| crystal | space group | system | experimental value | theory | remark | result |
|---|---|---|---|---|---|---|
| CaMgBiH | P4/nmm | - | - | DFT (LDA) | - | min. optical phonon freq. at Γ (imag. as negative) 65.51 cm-1 |
| Pb3Sn2SeTe4 | R-3m | -0.8% biaxial strain in the (11-20) plane | - | DFT-PBEsol | doubtful: the gap is so narrow that the bands may be crossed or inverted | theoretical VBM–CBM gap 0.12 eV |
| BaAuSn | P63/mmc | +1.5% biaxial strain in the (11-20) plane, other dimensions held | - | PET-MAD-S 1.6 (machine-learned potential) | - | min. optical phonon freq. at Γ (imag. as negative) 41.25 cm-1 |
| Ba2MgP2 | Cmc21 | - | - | DFT (LDA) | - | CBM effective mass 0.45 m_0 |
| BaMgO2 | P4/nmm | at 8 GPa | - | DFT-PBEsol | - | mean atomic volume 13.8 Å^3/atom |
| ordered SrSe0.5Te0.5 | P4/nmm | - | - | BLYP | - | theoretical Eg (direct) 1.924 eV |
| In3AsSb2 | Pmm2 | - | - | DFT (r2SCAN) | - | min. optical phonon freq. at Γ (imag. as negative) 34.37 cm-1; directionally averaged lattice thermal conductivity κL at 300 K 10.25 W/(m K); directionally averaged lattice thermal conductivity at 300 K without isotope scattering 10.28 W/(m K) |
| MgHgZnCdTe4 | Cm | -3% biaxial strain in the (010) plane | - | SevenNet-l3i5 (machine-learned potential) | - | mean atomic volume 33.5 Å^3/atom |
| ordered Si0.5Ge0.125Sn0.375 | Pmm2 | at 0.5 GPa | - | SCAN+rVV10 | - | electronic density of states near the Fermi level (within about 0.2 eV) 0.023 states/eV per atom |
| L21 ZrCu2In | - | at 8 GPa | - | DFT-PBEsol | - | elastic tensor component C44 95.11 GPa; ν (Hill average) 0.325; longitudinal sound velocity vl (polycrystalline) 5.312 km/s; vt (polycrystal) 2.707 km/s; elastic Debye temperature θD 365.0 K |
| Ba2ZrGeO6 | Fm-3m | - | - | DFT-PBEsol | - | bulk modulus 172 GPa |
| Sn2PtTe6 | P-3m1 | - | - | rVV10 | - | bulk modulus 48 GPa |
| B3N2P | Imm2 | - | - | PET-MAD-S 1.6 (machine-learned potential) | - | elastic Debye temperature θD 1394 K |
| Pd2Si | R-3m | - | Pd2Si (hexagonal, large cell, P-62m): density = 9.46 g/cm³ | DFT (r2SCAN) | - | volumetric mass density 8.999 g/cm^3; average distance from each atom to its closest neighbor 2.446 angstrom; unit cell dimension a 4.020 angstrom; unit cell dimension c 19.06 angstrom; smallest separation between any palladium atom and another atom 2.433 angstrom |
| LuScAs2O8 | I-4m2 | +1.5% shear strain between [001] and [100] | - | DFT (LDA) | - | theoretical VBM–CBM gap 3.72 eV |
| LuNi2B2C | I4/mmm | +1% uniaxial strain along [001] | LuNi2B2C (I4/mmm): plasma energy = 3.3 eV (in the basal plane, at room temperature, by infrared reflectance, on a single crystal); unstrained LuNi2B2C (I4/mmm): plasma energy = 4 eV (quoted from Bommeli et al. 1997) | DFT (r2SCAN) | - | electronic density of states near the Fermi level (within about 0.2 eV) 0.493 states/eV per atom; polarization-averaged intraband plasma energy 4.800 eV; ab-plane unscreened plasma frequency 4.817 eV; intraband plasma frequency ωp (E ∥ c) 4.764 eV; bulk resistivity × MFP, directional mean 9.576 10⁻¹⁶ Ω m²; bulk resistivity × MFP, basal plane 9.698 10⁻¹⁶ Ω m² |
| Ni2Li | P-3m1 | - | - | HISS | doubtful | mean atomic volume 11.8 Å^3/atom |
| Ti2Rh | I4/mmm | - | - | hybrid DFT (HSE06) | without LO-TO splitting | highest phonon wavenumber at q = 0 (without LO–TO splitting) 372 cm-1 |
| WAu2Ag | P4/mmm | - | - | DFT-PBEsol | - | bulk modulus 188 GPa |
| Pb2SiGe3 | P3m1 | - | - | DFT-PBEsol | - | electronic density of states near the Fermi level (within about 0.4 eV) 0.176 states/eV per atom |
| Lu2TeSeH2 | P-6m2 | 2 + 2 superlattice | - | DFT (LDA) | - | E_form -1.33 eV per atom |
| ordered Hf0.25Zr0.75Ag2 | Immm | on the lattice of HfZr3Pd8 | - | DFT (r2SCAN) | - | average distance from each atom to its closest neighbor 2.792 angstrom; average of the 10 shortest interatomic distances from the Ag site 2.837 angstrom |
| RaCaPd2O6 | P3m1 | - | - | MS1 | - | theoretical VBM–CBM gap 2.08 eV |
| CoAl2 | P-62m | - | - | DFT-PBEsol | - | elastic tensor component C33 220.7 GPa; elastic tensor component C44 71.55 GPa; ν (Hill average) 0.282; longitudinal sound velocity vl (polycrystalline) 7.156 km/s; vt (polycrystal) 3.940 km/s; elastic Debye temperature θD 559.3 K |
| CuGaC4P2N2 | Cmm2 | - | - | DFT (r2SCAN) | doubtful: the cell and its end members may not have kept one structure | enthalpy of mixing ΔH_mix from the P-43m end members CuGaC4N4 and CuGaC4P4 -39.91 meV per atom |
| cubic perovskite SrGeO3 | - | - | SrGeO3 (C2/c): volume = 15.91 Å³/atom (293 K, diffraction) | DFT (r2SCAN) | - | mean atomic volume 11.0 Å^3/atom |
| Li5PSe | P4/mmm | - | - | DFT (r2SCAN) | - | CBM effective mass 0.45 m_0 |
| Ga2AlNSb2 | Imm2 | - | - | DFT (r2SCAN) | - | min. optical phonon freq. at Γ (imag. as negative) 50.73 cm-1 |
| Cu2ZnSiS4 | Pc | -1.5% biaxial strain in the (001) plane | unstrained Cu2ZnSiS4 (Pmn21): volume = 18.26 Å³/atom (296 K, diffraction) | PET-MAD-S 1.6+D3(BJ) (machine-learned potential) | - | mean atomic volume 17.4 Å^3/atom |
| Zn2SiO4 | Cmmm | - | - | rigid-ion Morse (force field) | without LO-TO splitting | highest phonon wavenumber at q = 0 (without LO–TO splitting) 872 cm-1 |
| MgLaPt | P4/nmm | - | - | MS-PBEl | doubtful: it includes the strain energy of another functional's geometry | E_form -0.85 eV per atom |
| CoRhAg2Te8 | C2/m | - | - | hybrid DFT (HSE06) | - | E_form -0.19 eV per atom |